First-principles data

We ran r2SCAN meta-GGA on RbSn3As3 in Pnma and found that its lattice thermal conductivity in its best direction at 300 K by the Boltzmann equation in r2SCAN is 3.02 W/(m K). When CsPt2S3 in R-3m is calculated with Boltzmann equation in r²SCAN, the share of the lattice thermal conductivity that is tunnelling between modes at 300 K by the Boltzmann equation in r2SCAN is 4.59 %, the ratio of the best direction's lattice thermal conductivity to the worst's at 300 K by the Boltzmann equation in r2SCAN is 7.43, the lattice thermal conductivity in its worst direction at 300 K by the Boltzmann equation in r2SCAN is 0.51 W/(m K), the mean width of the phonons, as a share of their frequency, at 300 K by the Boltzmann equation in r2SCAN is 1.22 % and the mean lattice thermal conductivity in r2SCAN at 300 K is 2.69 W/(m K). When YHf2N3 in P63mc is calculated with r2SCAN meta-GGA, the volume is 12.4 Å³/atom. When Zr2NiCu in P21/m is calculated with G0W0@r²SCAN, the lifetime of electrons at 2 eV by G0W0 is 4.1 fs, the inelastic mean free path of electrons at 2 eV by G0W0 is 1.3 nm, the inelastic mean free path of electrons at 5 eV by G0W0 is 0.4 nm, the lifetime of holes at 2 eV by G0W0 is 7.5 fs and the inelastic mean free path of holes at 2 eV by G0W0 is 0.9 nm. We ran r2SCAN meta-GGA on the (101) surface of CoNiSi4 in P4/mmm (no spin) and found that its surface energy is 1.48 J/m2. We ran r2SCAN meta-GGA on a (10-12)-oriented surface of Sc2InN in P63/mmc and found that its work function is 3.22 eV. We ran HSE06, with r²SCAN's spin-orbit correction on Ag2InGaO4 in P-3m1 (wavelength: 355, thickness: 2000, diameter: 80, bias: 5, gap: HSE06, bands: semilocal, hole mobility: 23) (remark: with an input set by hand) and found that its computed band gap in the photodiode is 1.74 eV. When Sr4ZnIr3O12 in P-1 is calculated with r2SCAN meta-GGA, the magnetic moment is 0.25 μB/atom. When a (001)-oriented surface of Zr2PdSb3 in P-4m2 is calculated with r²SCAN+rVV10, the work function is 4.91 eV. We ran r²SCAN+rVV10 on Al8BC5 in R-3m and found that its density is 2.90 g/cm³, its energy above competing phases is 59 meV/atom, its cohesive energy is 5.51 eV/atom and its states at Fermi level is 0.23 per eV per atom. We ran linear response in r²SCAN on La4Si2I3 in P-3m1 and found that its electron-phonon coupling λ in r2SCAN is 0.26. We ran r2SCAN meta-GGA on chalcopyrite CdSnP2 in I-42d and found that its computed least direct gap is 0.78 eV. Experimentally, CdSnP2 (I-42d) has a band gap of 1.16 eV (chalcopyrite). When LaOS in Cmce is calculated with r²SCAN+rVV10, the volume is 19.3 Å³/atom. As measured, LaOS (Cmce) has a volume of 19.43 Å³/atom (diffraction). We ran r2SCAN meta-GGA on NdCuAg in C2/m and found that its density is 8.32 g/cm³, its energy above competing phases is 9 meV/atom and its states at Fermi level is 0.54 per eV per atom. When stannite-type Cu2HgSnS4 is calculated with r²SCAN+rVV10, the density is 5.67 g/cm³, the energy above competing phases is 10 meV/atom, the cohesive energy is 3.48 eV/atom and the states at Fermi level is 0.00 per eV per atom. In experiments on it, the density is 5.646 g/cm³ (stannite, 300 K, X-ray). We ran Boltzmann transport with scattering in proportion to the density of states (r²SCAN's bands fitted to HSE06's, with spin-orbit coupling) on Bi4Te3Se3 in R3m (temperature: 600, bands: hse06, doping: 19) and found that its Seebeck coefficient with 10¹⁹ electrons per cm³ at 600 K, with scattering in proportion to the density of states is -182 μV/K and its Seebeck coefficient with 10¹⁹ holes per cm³ at 600 K, with scattering in proportion to the density of states is 138 μV/K.